First-principles data

At the r²SCAN+D3(BJ) level, Se (selenium) in I4/mmm, tetragonal shows a density of states within about 0.4 eV of the Fermi level of 0.436 states/eV per atom and a highest zone-centre vibration of the computed cell of 396.7 cm⁻¹.

According to HSE12s, Gd3HfO in P-4m2, tetragonal has a density of states within about 0.4 eV of the Fermi level of 0.634 states/eV per atom and a largest spin moment on one atom of 7.171 μB.

According to HSE06, La3Y2LuSe3S3 in Cm, monoclinic has a density of states within about 0.4 eV of the Fermi level of 0.346 states/eV per atom and an energy of mixing from LaYSeS and LaLuSeS in the R3m structure of 0.896 meV/atom.

According to HSEsol, LaAgIn5 in P4/mmm has a density of states within about 0.4 eV of the Fermi level of 0.340 states/eV per atom, a shear modulus (Hill average) of 25.71 GPa, a Young's modulus (Hill average) of 67.61 GPa, an elastic constant C11 of 105.0 GPa, an elastic constant C12 of 25.55 GPa and an elastic constant C13 of 45.94 GPa.

At the HISS level, Zr6CB5 in P4/mmm, tetragonal shows a density of states within about 0.4 eV of the Fermi level of 0.443 states/eV per atom.

At the rev-vdW-DF2 level, Al2ZrN2 in C2/m shows a density of states within about 0.4 eV of the Fermi level of 0.248 states/eV per atom.

At the LDA level, Hf2Ta3NbC6 in P-3m1, trigonal shows a density of states within about 0.4 eV of the Fermi level of 0.294 states/eV per atom.

At the PBEsol level, SnPbSi2CGe3 in Cm shows a density of states within about 0.4 eV of the Fermi level of 0.162 states/eV per atom, a highest zone-centre vibration of the computed cell of 664.2 cm⁻¹ and an energy of mixing from Sn2Si2CGe3 and Pb2Si2CGe3 in the Cm structure of 16.05 meV/atom.

At the PBEsol level, Pd2PtIn3 in P-3m1, trigonal shows a density of states within about 0.4 eV of the Fermi level of 0.357 states/eV per atom, a highest zone-centre vibration of the computed cell of 153.2 cm⁻¹ and an energy of mixing from PdIn and PtIn in the Pm-3m structure of -14.44 meV/atom.

At the AM05 level, Zr4Ti2O3 in C2/m, monoclinic shows a density of states within about 0.4 eV of the Fermi level of 0.442 states/eV per atom and an energy of mixing from Ti2O and Zr2O in the P-3m1 structure of 57.58 meV/atom.

According to PBEsol, Sn2Mo2SSe7 in P3m1, trigonal (lattice fixed to that of Ti2Mo2SSe7) has a density of states within about 0.4 eV of the Fermi level of 0.340 states/eV per atom.

At the rVV10 level, ZrMoS4 in Pmmn, orthorhombic (uniaxial [100] strain of +3.6%, laterally clamped) shows a density of states within about 0.4 eV of the Fermi level of 0.631 states/eV per atom, an energy relative to the unstrained cell of 12.25 meV/atom and a uniaxial stress, positive in tension of 4.914 GPa.

According to r²SCAN-L, YLuAgO2 in I4mm has a density of states within about 0.4 eV of the Fermi level of 0.189 states/eV per atom.

At the rVV10 level, Ta2NbMoS8 in Pmm2, orthorhombic shows a density of states within about 0.4 eV of the Fermi level of 0.585 states/eV per atom, a shear modulus (Hill average) of 26.47 GPa, a Young's modulus (Hill average) of 68.23 GPa and a Poisson's ratio (Hill average) of 0.289.

At the r²SCAN+rVV10 level, GaAl3As4 in P2/m, monoclinic shows a density of states within about 0.4 eV of the Fermi level of 0.261 states/eV per atom.

According to HSEsol, Sr2Ni2In5Sn in C2 has a density of states within about 0.4 eV of the Fermi level of 0.385 states/eV per atom.

At the rVV10 level, WV3S6Te2 in P3m1, trigonal shows a density of states within about 0.4 eV of the Fermi level of 0.408 states/eV per atom, a spin polarisation near the Fermi level of -36.10 %, a shear modulus (Hill average) of 24.89 GPa, a Young's modulus (Hill average) of 63.79 GPa, an elastic constant C11 of 157.3 GPa and an elastic constant C12 of 42.43 GPa.

According to r²SCAN+SOC, TaNbV2Al2 in Imm2 has a density of states within about 0.4 eV of the Fermi level of 0.792 states/eV per atom and an energy of mixing from TaVAl and NbVAl in the Imma structure of 2.458 meV/atom.

According to LDA, Mg2IrAl3 in P63/mmc has a density of states within about 0.4 eV of the Fermi level of 0.392 states/eV per atom.

According to r²SCAN, Sn3Ge in C2/m, monoclinic has a density of states within about 0.4 eV of the Fermi level of 0.111 states/eV per atom.

At the r²SCAN level, AuAg2 in C2/m, monoclinic shows a density of states within about 0.4 eV of the Fermi level of 0.243 states/eV per atom.

According to SOGGA, YTi3Al8 in R3m, rhombohedral has a density of states within about 0.4 eV of the Fermi level of 0.511 states/eV per atom.

At the rev-vdW-DF2+U+SOC level, GdIr2Si2 in I4/mmm (+2% biaxial strain in the (001) plane) shows a density of states within about 0.4 eV of the Fermi level of 0.362 states/eV per atom, a largest spin moment on one atom of 6.874 μB and a largest orbital moment on one atom, in size of 0.002 μB.

At the r²SCAN level, In6Sb2SeS3 in Amm2, orthorhombic shows a density of states within about 0.4 eV of the Fermi level of 0.294 states/eV per atom and a highest zone-centre vibration of the computed cell of 237.0 cm⁻¹.

At the PBEsol level, Mo2Ge in P-31m, trigonal (remark: doubtful: it relaxed to a cell whose proportions differ from the given one's by over 8%) shows a density of states within about 0.4 eV of the Fermi level of 0.592 states/eV per atom.

According to PBEsol, LuMn2Ge2 in Fmmm has a density of states within about 0.4 eV of the Fermi level of 0.565 states/eV per atom, a spin polarisation near the Fermi level of -9.73 % and a largest spin moment on one atom of 1.964 μB. In experiments on LuMn2Ge2 (I4/mmm), the ordered moment is 2.32 μB (polycrystal, for Mn, 2 K, neutron powder diffraction).

According to r²SCAN+SOC, ZrTi4NbN6 in P3m1, trigonal has a density of states within about 0.4 eV of the Fermi level of 0.414 states/eV per atom.

At the r²SCAN+D3(BJ) level, Ti6Al3C2N in Cm, monoclinic shows a density of states within about 0.4 eV of the Fermi level of 0.422 states/eV per atom and an energy of mixing from Ti2AlN and Ti2AlC in the R3m structure of -9.717 meV/atom.

At the HSE12s+SOC level, Mo2RuAl3 in P63/mmc, hexagonal (lattice fixed to that of Nb2RuAl3) shows a density of states within about 0.4 eV of the Fermi level of 0.466 states/eV per atom.

According to PBEsol, Zr4Mo4Al3Ga in Amm2, orthorhombic (-1.2% (001) biaxial strain) has a density of states within about 0.4 eV of the Fermi level of 0.525 states/eV per atom and a mean in-plane stress, positive in tension of -3.613 GPa.

According to r²SCAN-L, Pt5S3Se5Te2 in P3m1, trigonal (-1% (0001) biaxial strain) has a density of states within about 0.4 eV of the Fermi level of 0.239 states/eV per atom.

At the WC level, Zr2PtSi2 in Immm, orthorhombic shows a density of states within about 0.4 eV of the Fermi level of 0.558 states/eV per atom.